Sr3Ru2O7 [I4/mmm], -0.75% uniaxial strain along [110]; SevenNet-l3i5 (machine-learned potential); volume 13.5 Å³/atom [experimental value: unstrained Sr3Ru2O7 (I4/mmm): volume 12.96 Å³/atom (diffraction)]
ZrPbS4 [P3m1, #156]; DFT-PBE; electron effective mass 0.57 m_e
NbO2 [I41/amd, #141], uniaxial strain ε = -1% along [110]; DFT (r2SCAN); mean transverse strain 0.359 %
hcp Al [P63/mmc, #194], shear strain of +3% between the [1-100] and [11-20] directions; DFT-PBEsol; lowest optical phonon at the zone centre (negative if imaginary) 145.5 cm⁻¹
B11 ZrAg [P4/nmm], -0.5% biaxial strain in the (100) plane; DFT (LDA); volume 18.8 Å³/atom [experimental value: unstrained ZrAg (P4/nmm): volume 19.85 Å³/atom (diffraction)]
In3Al3P5As [Pmm2, #25]; DFT-PBE; volume 23.9 Å³/atom
Sn2C [P3m1, #156]; MACE-MPA-0 (machine-learned potential); volume 21.0 Å³/atom
SrSc2SnO6 [R32, #155]; DFT-PBE (remark: doubtful); hole mass (harmonic mean over directions) 1.629 m_e
InF3 [Pm-3m, #221], using the ScF3 cell parameters; DFT (LDA); calculated smallest direct gap 5.108 eV [experimental value: unstrained InF3 (R-3c): band gap 8.2 eV]
TaNb2CN2 [Immm], +1.5% biaxial strain in the (001) plane; DFT-PBEsol; density of states within about 0.2 eV of the Fermi level 0.443 states/eV per atom; energy relative to the unstrained cell 8.773 meV/atom; mean in-plane stress, positive in tension 8.760 GPa
Ba4ZrSn3O12 [Im-3m, #229]; rigid-ion Morse (force field); bulk modulus 160 GPa
Cu2ClBr [R-3m]; DFT-PBEsol; elastic constant C33 72.71 GPa; elastic constant C44 17.95 GPa; Poisson's ratio (Hill average) 0.413; longitudinal speed of sound in a polycrystal 3.768 km/s; transverse speed of sound in a polycrystal 1.450 km/s; elastic Debye temperature 189.8 K
K4SbTaO6 [P3, #143]; SevenNet-l3i5+D3(BJ) (machine-learned potential); elastic constant C44 6.14 GPa; Poisson's ratio (Hill average) 0.323
Hf2TiC3 [P-3m1, #164], under biaxial strain of +1.5% in the (0001) plane; LDA (VWN); calculated band gap 0.00 eV
MoSSe, free-standing 2D crystal; rSCAN; electron effective mass 0.48 m_e
NaLiMn2O3 [P212121, #19]; PBE+U; largest spin moment on one atom 4.500 μB
PbSiGe2 [R3m, #160], uniaxial strain ε = +1.6% along [0001]; DFT-PBE; volume 27.5 Å³/atom
Li2Hf2O5 [P4/mmm]; MACE-MPA-0 (machine-learned potential); lowest optical phonon at the zone centre (negative if imaginary) -210.8 cm⁻¹
Co4Ni3Al7 [P3m1, #156]; SevenNet-l3i5 (machine-learned potential); shear modulus (Hill average) 41.78 GPa; Young's modulus (Hill average) 114.1 GPa; elastic constant C11 180.0 GPa; elastic constant C12 114.2 GPa; elastic constant C13 112.5 GPa; elastic constant C33 246.5 GPa
Na2TaNbO6 [P4/mmm], +3.6% uniaxial strain along [110], other dimensions held; DFT (LDA); mean distance to the nearest neighbour 2.133 Å; shortest distance from O to its first shell of neighbours 1.956 Å; longest distance from O to its first shell of neighbours 1.993 Å
TaNbC2 [P4/mmm, #123]; DFT (r2SCAN); volume 11.3 Å³/atom
Pb5S2Se3 [R-3m, #166]; PET-OMat-S (machine-learned potential); bulk modulus 47 GPa
Be2C [Fm-3m], +3% uniaxial strain along [110]; DFT-PBEsol; density 2.423 g/cm³; mean distance to the nearest neighbour 1.860 Å; shortest distance from C to its first shell of neighbours 1.860 Å; longest distance from C to its first shell of neighbours 1.908 Å; mean transverse strain -0.272 % [experimental value: unstrained Be2C (Fm-3m): density 2.44 g/cm³ (given as specific gravity)]
Ge3SiO8 [C2/m, #12], uniaxial strain ε = +2.25% along [100]; PBE+D3(BJ); calculated smallest direct gap 2.023 eV